chalcopyrite CdSnAs2 (space group I-42d), (110) surface, 8.7 Å film; HSE06+D3(BJ); calculated lowest direct bandgap 1.361 eV [measured: bulk CdSnAs2 (chalcopyrite, I-42d): band gap = 0.26 eV (0 K)]
monoclinic Al₂GaInSb₄ (space group Cm, #8); rSCAN; calculated lowest direct bandgap 0.724 eV
tetragonal ordered Ba₀.₅Sr₀.₅F₂(100) (space group P4/nmm, #129), 8.4 Å film; HSE06@PBE; calculated lowest direct bandgap 7.432 eV
fluorite-type strontium difluoride; HSE06; calculated lowest direct bandgap 9.196 eV
rhombohedral AlInCTe(112̄0) (space group R3m, #160), 7.1 Å film; PBEsol; calculated lowest direct bandgap 0.563 eV
CoIrCl6 (space group C2), sheet, 2 layers; HSE06; calculated lowest direct bandgap 2.439 eV
tetragonal ordered Ge₀.₅Si₀.₅O₂ (space group I4₁md, #109); LDA; calculated lowest direct bandgap 3.000 eV
hexagonal ScInS₃ (space group P6₃/mmc, #194); LDA; calculated lowest direct bandgap 0.771 eV
4H-carborundum(101̄0), 10.7 Å film, hydrogen-capped; PBEsol; calculated lowest direct bandgap 2.449 eV [measured: bulk SiC (3C, F-43m): smallest direct gap = 5.8 eV (X5v-X1c critical point transition, assigned with band calculation, reflectivity)]
rhombohedral ordered InSe₀.₅S₀.₅ (space group R3m, #160), two-dimensional crystal, 3 layers; PBE0@PBE; calculated lowest direct bandgap 2.134 eV
titanium(IV) oxide-II(001), 4.9 Å film; LDA; calculated lowest direct bandgap 2.386 eV [measured: bulk TiO2 (anatase, I41/amd): smallest direct gap = 3.98 eV (experiment quoted from earlier work)]
monoclinic ordered Hf₀.₅Ti₀.₅O₂(001) (space group P2/c, #13), 5.1 Å film; revPBE; calculated lowest direct bandgap 2.756 eV
trigonal ordered Cd₀.₅Hg₀.₅Te(112̄0) (space group P3m1, #156), 4.6 Å film; HSE06; calculated lowest direct bandgap 2.600 eV
In3PAs2 (space group Imm2), (010) surface, 19.2 Å film; PW91; calculated lowest direct bandgap 0.581 eV [measured: bulk In3PAs2 (alloy, F-43m): band gap = 0.7 eV (0 K, transmission edge and photoluminescence)]
zincblende Si₀.₅Ge₀.₅(110), 4.0 Å film, hydrogen-capped; WC; calculated lowest direct bandgap 2.195 eV
BiSbSeTe2 (space group P2/m), sheet, 1 layer; LDA (VWN); calculated lowest direct bandgap 0.997 eV
zincblende Sn₀.₅Ge₀.₅(110), 8.6 Å film, hydrogen-capped; PBE; calculated lowest direct bandgap 0.511 eV
tetragonal Ca₃H₂I₄(100) (space group I4/mmm, #139), 17.9 Å film; PBEsol; calculated lowest direct bandgap 2.548 eV
cubic cadmium difluoride(111), 9.5 Å film; PBE; calculated lowest direct bandgap 3.356 eV [measured: bulk CdF2 (Fm-3m): smallest direct gap = 8.7 eV]
CsCl-type CsI (space group Pm-3m), (110) surface, 13.2 Å film; HSE06; calculated lowest direct bandgap 4.277 eV [measured: bulk CsI (B2 (CsCl-type), Pm-3m): band gap = 6.3 eV]
alpha-LiGaO2 (space group R-3m), (11-20) surface, 7.3 Å film; PBEsol; calculated lowest direct bandgap 2.533 eV [measured: bulk LiGaO2 (Pna21): band gap = 5.6 eV (powder, optical band gap)]
monoclinic SnGeS₂Se₂ (space group Pm, #6), two-dimensional crystal, 1 layer; PBE0@PBE; calculated lowest direct bandgap 1.726 eV
zincblende Si₀.₅Sn₀.₅(110), 12.7 Å film, hydrogen-capped; LAK; calculated lowest direct bandgap 1.538 eV
wurtzite InP (space group P63mc), (10-10) surface, 10.9 Å film; LDA; calculated lowest direct bandgap 1.087 eV [measured: InP (P63mc): band gap = 1.42 eV (nanostructure, 300 K, photoluminescence)]
rhombohedral ordered Mg₀.₅Zn₀.₅O(112̄0) (space group R3m, #160), 4.9 Å film; r2SCAN; calculated lowest direct bandgap 2.648 eV [measured: Mg0.5Zn0.5O (alloy, P63mc): band gap = 4.5 eV (film)]
rocksalt magnesium selenide(110), 5.8 Å film; PBE (remark: doubtful: the gap is so narrow that the bands may be crossed or inverted); calculated lowest direct bandgap 0.135 eV [measured: bulk MgSe (zincblende, F-43m): band gap = 4.0 eV]
trigonal HfSSe (space group P3m1, #156), two-dimensional crystal, 3 layers; HSE06; calculated lowest direct bandgap 2.349 eV
hexagonal ZrTe (zirconium monotelluride) (space group P6̄m2, #187), (112̄0) surface, 7.6 Å film; PBEsol (remark: doubtful: the gap is so narrow that the bands may be crossed or inverted); calculated lowest direct bandgap 0.211 eV
alpha-SnS (space group Pnma), sheet, 5 layers; LDA (remark: doubtful); calculated lowest direct bandgap 1.001 eV [measured: bulk SnS (orthorhombic, Pnma): smallest direct gap = 1.3 eV]
monoclinic KHS (potassium sulfhydrate) (space group P2₁/m, #11), (010) surface, 9.7 Å film; HSE06; calculated lowest direct bandgap 4.209 eV
chalcopyrite CdGeAs2 (space group I-42d), (110) surface, 8.4 Å film; HSE06+D3(BJ); calculated lowest direct bandgap 1.408 eV [measured: bulk CdGeAs2 (I-42d): band gap = 0.53 eV]
trigonal ordered Sc₀.₅Al₀.₅N(112̄0) (space group P3m1, #156), 8.3 Å film; PBE; calculated lowest direct bandgap 2.159 eV